beta-lead(II) fluoride was studied in DFT (PBEsol), where its calculated energy gap equals 4.32 eV. When it is measured, the band gap is 5.84 eV (298 K, reflectance). Within DFT (PBE), AgZn2GaO4 (silver zinc gallium oxide) (space group P2/m, monoclinic) is found to have a calculated smallest valence-to-conduction band gap at the same k-point of 0.934 eV. Within DFT (PBEsol), MgMnCo2Ag2 (space group P21/m) (-0.75% uniaxial strain along [001]) is found to have a volume per atom of 13.8 Å^3/atom. magnesium germanium arsenide (MgGeAs2) (space group Pna21, orthorhombic) was studied in PET-OMat-S+D3(BJ) (machine-learned potential), where its Hill shear modulus equals 24.74 GPa, its polycrystalline Young's modulus (Hill) equals 64.79 GPa, its ν_VRH equals 0.309, its polycrystalline P-wave velocity equals 4.644 km s⁻¹, its isotropic aggregate VS equals 2.440 km s⁻¹ and its elastic-constant Debye temperature TD equals 279.1 K. AgF12LiSb2 (space group R-3m, rhombohedral) was studied in DFT (PBEsol), where its calculated smallest valence-to-conduction band gap at the same k-point equals 1.786 eV. Within r2SCAN+D3(BJ), Mg2AsBr (space group R3m) (remark: doubtful) is found to have a mh* (harmonic average over directions) of 0.366 mₑ. Within DFT (PBE), ordered Mg0.5Zn0.5O (space group P-4m2, tetragonal) is found to have a mh* (harmonic average over directions) of 0.842 mₑ. K4ZnP2 (potassium zinc phosphide) (space group R-3m, rhombohedral) (under biaxial strain of -0.5% in the (0001) plane) was studied in CHGNet 0.3.0 (machine-learned potential), where its E(ε) − E(0) equals 0.142 meV atom⁻¹ and its mean in-plane stress (negative in compression) equals -0.145 GPa. A nanosheet of BiSbSeTe2 was studied in rVV10 (remark: doubtful), where its electron affinity (EA) equals 4.73 eV. Within DFT (PBE), ordered Ga0.8Al0.2As0.2P0.2Sb0.6 (space group Cm, monoclinic) (-3% uniaxial strain parallel to [001]) is found to have a distance from arsenic to the furthest atom in its first coordination sphere of 2.516 Å and a mean lateral strain ε_lat of 0.613 %. ZnCd3O4 (space group P-43m) (-1% biaxial strain in the (001) plane) was studied in r2SCAN+rVV10, where its E(ε) − E(0) equals 0.454 meV atom⁻¹ and its mean in-plane stress (negative in compression) equals -0.487 GPa. Within DFT (PBEsol), Ni3Ag3Sn2 intermetallic (space group Pmm2, orthorhombic) (under biaxial strain of -0.5% in the (010) plane) is found to have a distance from nickel to the furthest atom in its first coordination sphere of 3.048 Å and a lattice strain perpendicular to the (010) planes of 0.665 %. Within DFT (PBEsol), ordered W0.75Mo0.25ZrSi2 (space group Pm, monoclinic) is found to have a volume per atom of 15.6 Å^3/atom. Rb2MnTe2 (rubidium manganese telluride) (space group Ibam, orthorhombic) (pressure: 8 GPa) was studied in PBEsol+U, where its maximum local spin moment equals 4.315 μB. Within PET-MAD-S 1.6+D3(BJ) (machine-learned potential), InGaP2 (space group P3m1) is found to have a wavenumber of the lowest-lying optical phonon at the Brillouin zone centre (negative if imaginary) of 64.97 cm-1. Within optB88-vdW, ordered MnSe0.5Te0.5 (space group P-6m2, hexagonal) is found to have a heat of formation of -0.24 eV/atom. AsSSe2Tl3 (space group Cm, monoclinic) (-0.8% uniaxial strain parallel to [001]) was studied in PBE0@PBE, where its calculated smallest valence-to-conduction band gap at the same k-point equals 2.115 eV. Within PBE+D3(BJ), wurtzite zinc oxide is found to have a calculated density of 5.604 g/cc, an average nearest-neighbour interatomic distance of 1.984 Å, an a-axis length of 3.255 Å, a lattice parameter c of 5.256 Å and a shortest Zn nearest-neighbor distance of 1.984 Å. In experiments on it, the density is 5.675 g/cm³ (zincite, at STP) and a = 3.24, c = 5.19 Å (wurtzite, varistor ceramic main phase, small amount of Co dissolved). Within DFT (PBE), ordered Cs0.5Na0.5Au (space group P4/mmm, tetragonal) (remark: without LO-TO splitting) is found to have a highest phonon wavenumber at q = 0 (without LO–TO splitting) of 144 cm-1. Within Stillinger-Weber (force field), ordered HgS0.5Se0.5 (space group P3m1, trigonal) is found to have a volume per atom of 26.6 Å^3/atom. Within DFT (PBE), HgZnSeTe (space group R3m) is found to have a heat of formation of -0.36 eV/atom. IrCuAl2 intermetallic (space group Cmme, orthorhombic) (under biaxial strain of +1.2% in the (010) plane) was studied in DFT (PBEsol), where its DOS within ~0.2 eV of EF equals 0.087 states/eV per atom, its E(ε) − E(0) equals 4.380 meV atom⁻¹ and its mean in-plane stress (negative in compression) equals 4.410 GPa. tungsten trisulfide (WS3) (space group Pm-3m, cubic) was studied in PBEsol+SOC, where its DOS within ~0.2 eV of EF equals 0.657 states/eV per atom and its mean magnitude of the group velocity on the Fermi surface equals 5.180 10⁵ m/s. AgAlMo2O8 (space group P2) was studied in DFT (PBE), where its a-axis length equals 4.727 Å, its length of lattice vector b equals 5.821 Å, its lattice parameter c equals 5.004 Å, its calculated density equals 5.485 g/cc, its average nearest-neighbour interatomic distance equals 1.871 Å and its interaxial angle β in the conventional cell equals 90.36 deg. Within r2SCAN meta-GGA, hcp iridium (pressure: 5 GPa) is found to have a ΔV/V0 of -1.286 %. Within DFT (PBEsol), ordered Si0.5Ge0.5O2 (space group Cmmm, orthorhombic) (under biaxial strain of -1.5% in the (001) plane) (remark: without LO-TO splitting) is found to have a highest phonon wavenumber at q = 0 (without LO–TO splitting) of 903 cm-1. Within MS2, SrBeTiPb2 intermetallic (space group P4/nmm, tetragonal) (under biaxial strain of -1.5% in the (001) plane) (remark: doubtful) is found to have a net spin moment of 0.36 Bohr magnetons per atom. ordered Cd0.6Hg0.2Mg0.1Zn0.1Te (space group Pm, monoclinic) (under biaxial strain of +2% in the (001) plane) was studied in DFT (PBE), where its volume per atom equals 36.4 Å^3/atom. ordered Si0.5Ge0.5 (space group P63/mmc, hexagonal) was studied in SevenNet-l3i5 (machine-learned potential), where its heat of formation equals 0.26 eV/atom. β-quartz silica (under biaxial strain of +1% in the (10-10) plane) was studied in BKS (force field), where its E(ε) − E(0) equals 1.998 meV atom⁻¹ and its mean in-plane stress (negative in compression) equals 2.286 GPa. HfSSe (space group P3m1) (-1% biaxial strain in the (0001) plane) was studied in PBE+D3(BJ), where its wavenumber of the lowest-lying optical phonon at the Brillouin zone centre (negative if imaginary) equals 108.0 cm-1. Within RPBE, Ru3RhAl4 intermetallic (space group Im-3m, cubic) is found to have a DOS within ~0.2 eV of EF of 0.712 states/eV per atom.